DFT results

* RbCl [Pm-3m], +3.6% uniaxial strain along [110]: HSE06@PBE theoretical minimum direct band gap 6.409 eV [expt.: unstrained RbCl (NaCl type, Fm-3m): band gap = 8.2 eV]
* SnGe3O8 [P3m1, trigonal], on the lattice of SnSi3O8: PBE0@PBE theoretical minimum direct band gap 5.870 eV
* In2Al3As5 [R3m], -3% biaxial strain in the (0001) plane: PBEsol theoretical minimum direct band gap 0.625 eV
* Na4SnO3 [Cc], -2.4% biaxial strain in the (100) plane: GLLB-SC theoretical minimum direct band gap 4.116 eV
* K2NaCl3 [P-3m1, trigonal], +0.75% biaxial strain in the (0001) plane: r²SCAN theoretical minimum direct band gap 5.795 eV
* Zr2SSe3, sheet: PW91 theoretical minimum direct band gap 0.398 eV
* MgZnSe2 [Cm, monoclinic], +1.6% biaxial strain in the (100) plane, other dimensions held: PBEsol theoretical minimum direct band gap 1.722 eV
* Ge8SSe4Te3 [Pm, monoclinic], +4.5% uniaxial strain along [010]: rev-vdW-DF2 theoretical minimum direct band gap 0.645 eV
* GeSi5 [I-4m2, tetragonal], -1% biaxial strain in the (110) plane: GW (G₀W₀@PBE) theoretical minimum direct band gap 0.993 eV
* thortveitite-type In2Si2O7, on the lattice of In2Ge2O7: PBE0@PBE theoretical minimum direct band gap 4.398 eV
* Pb2TiSnO6 [P4mm, tetragonal]: HSE03 theoretical minimum direct band gap 3.082 eV
* beta-Si3N4 [P63/m, hexagonal]: PBE theoretical minimum direct band gap 4.383 eV [expt.: Si3N4 (cubic spinel, Fd-3m): band gap = 4.8 eV (powder, soft X-ray absorption and emission spectroscopy)]
* LiNO3 [R-3c, rhombohedral], +0.5% uniaxial strain along [11-20]: PBE0@PBE theoretical minimum direct band gap 6.391 eV
* GaAlN2 [P3m1, trigonal]: r2SCANh+SOC theoretical minimum direct band gap 3.895 eV
* MgCd2SnO4 [Amm2, orthorhombic], -1% uniaxial strain along [010]: HSE06@PBE theoretical minimum direct band gap 1.125 eV
* Ba2LaSbO6 [R-3, rhombohedral], +2.25% shear strain between [1-100] and [11-20]: HSE06@PBE (remark: doubtful: the k-points may have missed a band edge, or a crossing of bands) theoretical minimum direct band gap 6.008 eV